KAuCl4 (space group C2/c) / GGA-PBEsol / ΔH<sub>f</sub> -0.97 eV atom⁻¹; vs measured: KAuCl4 (P21/c): formation enthalpy = -609 kJ/mol (isoperibol solution calorimetry)
tetragonal perovskite MnKF<sub>3</sub> (space group I4/mcm, no. 140), under uniaxial strain of -1.5% in the [001] direction / PBEsol+U (remark: not the ground state) / max. atomic spin moment m<sub>s</sub> 4.665 Bohr magnetons; vs measured: unstrained MnKF3 (Pnma): ordered moment = 4.8 μB (for Mn, 10 K, neutron powder diffraction)
In<sub>2</sub>CdCs<sub>4</sub>Cl<sub>12</sub> (space group R-3m, no. 166) / GGA-PBEsol / volume per atom 29.1 Å3/atom
ordered LaZnAl<sub>0.75</sub>In<sub>0.25</sub> (space group Pm, no. 6) / HISS / electronic density of states near the Fermi level (within about 0.4 eV) 0.413 states/eV per atom
LiSbF<sub>6</sub> (space group Fm-3m, no. 225) / HSE06 / calculated E<sub>g</sub> (direct) 7.463 eV
CdCa<sub>2</sub>O<sub>2</sub>I<sub>2</sub> (space group C2/m, no. 12) / HLE17 / electron effective mass m* 0.45 mₑ
NbIrCuAl (space group P42/mmc) / PET-OMat-S (machine-learned potential) / incompressibility 188 GPa
SbNO<sub>2</sub>H<sub>6</sub> (space group Cmmm, no. 65) / r²SCAN / electronic density of states near the Fermi level (within about 0.2 eV) 0.615 states/eV per atom
Ga<sub>5</sub>InP<sub>2</sub>Sb<sub>4</sub> (space group P3m1, no. 156) / r²SCAN / calculated density 5.216 g cm⁻³ / mean nearest-neighbor separation 2.539 Å / a 4.213 Å / c 20.97 Å / mean distance d<sub>avg</sub> of the 4 nearest atoms from the Sb site 2.653 Å
Ti<sub>3</sub>Si<sub>2</sub>GeN<sub>8</sub> (space group Cm, no. 8), P = 10 GPa / PET-OMAD-S (machine-learned potential) / volume per atom 9.5 Å3/atom
Pd5CuP (space group P4/mmm) / rSCAN (remark: doubtful: it includes the strain energy of another functional's geometry) / ΔH<sub>f</sub> -0.33 eV atom⁻¹
C4H5NO4Te (space group P-1) / rVV10 (remark: doubtful) / m<sub>h</sub>* (harmonic average over directions) 4.783 mₑ
Sn<sub>2</sub>Fe<sub>5</sub>Si (space group Cmmm, no. 65), under uniaxial strain of +3% in the [010] direction / PBEsol+DMFT (remark: not the ground state) / calculated E<sub>g</sub> 0.00 eV
InAgTeS (space group I2<sub>1</sub>2<sub>1</sub>2<sub>1</sub>, no. 24) / r²SCAN / a 6.082 Å / b-axis lattice constant 6.323 Å / c 12.03 Å / calculated density 5.487 g cm⁻³ / mean nearest-neighbor separation 2.600 Å / distance from tellurium to the closest atom in its first coordination shell 2.777 Å
PtFeMnTi (space group Pmmm, no. 47) / GGA-PBEsol / net magnetic moment μ 1.10 μ_B/atom
ZnSe (space group P63mc), -0.8% uniaxial strain along [11-20] / HISS / calculated E<sub>g</sub> (direct) 2.937 eV; vs measured: unstrained ZnSe (cubic, F-43m): band gap = 2.67 eV (300 K)